DFT results

formula	space group	case	experiment	method	remark	result
Pb3SSe2	Immm	biaxially strained by +2.4% in the (001) plane, cell otherwise fixed	-	PW91	-	calculated direct gap Eg,dir 0.599 eV
SnBi2Te4	-	freestanding sheet	-	HSE06@PBE	-	ionisation energy 5.06 eV
PbBi5	P-62m	under an applied pressure of 4.5 GPa	-	r²SCAN	-	V/N 29.0 Å3/atom
Zr2S3Se	P-3m1	-	-	PET-OMat-S (machine-learned potential)	doubtful: it includes the strain energy of another functional's geometry	enthalpy of formation -1.31 eV/atom
rocksalt magnesium telluride	-	uniaxially strained by -1% along [111]	unstrained MgTe (F-43m): band gap 3.6 eV	HSE06@PBE	-	calculated band gap 1.02 eV
BiSbSe2Te	-	freestanding sheet, biaxial strain ε∥ = +1%	-	PBE0@PBE	-	EA 4.47 eV
Ga2AlN3	P63mc	-	-	GGA-PBE	-	enthalpy of formation -0.75 eV/atom
AuFeOTe	Cmme	biaxially strained by -0.75% in the (001) plane	-	GGA-PBE	-	maximum atom-resolved spin moment 3.140 Bohr magnetons; E(ε) − E(0) 1.122 meV/atom; direction-averaged in-plane stress σip (positive for tension) -1.340 GPa
InGaSSe	-	freestanding sheet, uniaxial ΔL/L0 = +4.8% along the in-plane direction orthogonal to a shortest lattice vector	-	GGA-PBE	-	nearest-neighbor distance averaged over all atoms 2.535 angstrom; vertical height h between the lowest and highest atoms 4.973 angstrom; minimum first-shell coordination distance d_min of S 2.437 angstrom; longest S bond length in the first coordination shell 2.511 angstrom; transverse in-plane strain ε_trans -1.012 %
RuSi2	Fm-3m	lattice fixed to that of CoSi2	-	GGA-PBE	without LO-TO splitting	maximum zone-center phonon frequency (no LO-TO splitting) 383 cm^-1
Hf2TiCN2	P3m1	biaxially strained by +1% in the (11-20) plane	-	GGA-PBE	-	DOS near EF (about ±0.2 eV) 0.311 states/eV per atom; E(ε) − E(0) 3.449 meV/atom; direction-averaged in-plane stress σip (positive for tension) 5.047 GPa
NbWTe4	-	freestanding sheet, uniaxial ΔL/L0 = +0.75% along the in-plane direction orthogonal to a shortest lattice vector	-	GGA-PBEsol	-	transverse in-plane strain ε_trans -0.214 %
C11b tungsten disilicide	-	-	-	GGA-PBE	-	density of states at the Fermi energy 0.074 states/eV per atom; total energy with respect to the P6422 structure -68.43 meV/atom
CuSbF2Cl2	Pmn21	-	-	PBEsol+D3(BJ)	-	electron effective mass m* 0.62 m0
PrAu2Al2	P4/nmm	-0.75% biaxial strain in the (110) plane	-	SevenNet-l3i5 (machine-learned potential)	-	V/N 20.7 Å3/atom
V2CP	P63/mmc	lattice fixed to that of Nb2CP	-	GGA-PBEsol	-	DOS near EF (about ±0.2 eV) 0.655 states/eV per atom